First-principles data

Compound & Symmetry & System & lab value & Method & Remark & Result \\
\hline
CaTi2WO8 & #12 & - & - & DFT (r2SCAN) & - & E_form -2.98 eV/atom \\
Sr-hardystonite (distrontium zinc disilicate) & - & substitutional In on the Zn site (InZn), 1 in 4 & - & DFT (PBEsol) & - & net spin magnetisation per cell 0.926 μB; maximum local spin moment 0.141 μB \\
Ta6Al7 & #166 & - & - & PET-OMat-S (machine-learned potential) & - & elastic stiffness coefficient c44 70.72 GPa; Poisson's ratio (Voigt–Reuss–Hill average) 0.265; polycrystalline P-wave velocity 5.175 km/s; transverse wave speed c_T in a polycrystalline solid 2.925 km/s; Debye characteristic temperature from elastic data 381.9 K \\
Mo2Se3Te & P-6m2 & - & Mo2Se3Te (alloy, P63/mmc): optical gap = 1.42 eV (1 layer, photoluminescence peak) & HSE06+D3(BJ) & - & calculated largest gap near E_F 0.955 eV; calculated HOMO-LUMO energy gap ΔE_HL 0.955 eV \\
BaZrPd2Sb2 & #164 & (11-20)-oriented surface, 4.6 Å film & - & WC & - & electron affinity χ 3.54 eV \\
Mn2Co2SiGe & #31 & - & - & DFT (r2SCAN) & - & average distance from Ge to its 9 nearest neighbors 2.477 Å \\
Zr2Nb2C3 & #166 & (11-20)-oriented surface, 8.0 Å film & - & DFT (LDA) & - & N(E) within ~0.2 eV of E_F 0.649 states/eV per atom \\
pentaniobium trisilicide & #140 & - & - & DFT (PBEsol) & - & N(E) within ~0.4 eV of E_F 0.418 states/eV per atom \\
Hf2Te & #12 & (100)-oriented surface, 7.5 Å film & - & hybrid DFT (HSE06) & doubtful: it includes the strain energy of another functional's geometry & surface energy per unit area 0.90 J/m2 \\
Mg2Rh5B4 & #69 & - & - & r2SCAN+SOC & - & E_form -0.46 eV/atom \\
TaFe4In & #216 & neutral N interstitial defect (N_{i}), 24-atom cell & - & DFT (r2SCAN) & - & N(E) within ~0.4 eV of E_F 0.611 states/eV per atom; spin polarization near the Fermi level -15.70 %; net spin magnetisation per cell 33.61 μB; maximum local spin moment 2.588 μB \\
Fe2IrCo2NiGa2 & #115 & neutral vacancy on the Ir sublattice (VIr), 32-atom cell, from the pure elements & - & DFT (r2SCAN) & doubtful: it includes the strain energy of another functional's geometry & energy of formation 1.68 eV \\
Zn3Cd3SnGe5As12 & P1 & - & - & DFT (r2SCAN) & - & average distance from Sn to its 4 nearest neighbors 2.606 Å \\
cadmium(II) iodide & #164 & sheet, 4 layers & bulk CdI2 (phase not stated): band gap = 3.48 eV & HISS+SOC & - & calculated band gap 3.30 eV \\
IrPTe & #198 & (001)-oriented surface, 15.1 Å film & - & TPSS & doubtful: it includes the strain energy of another functional's geometry & surface energy per unit area 1.16 J/m2 \\
pyrite-type lead(IV) oxide & - & (110)-oriented surface, 3.8 Å film & - & HSE12s & - & electron affinity χ 6.49 eV \\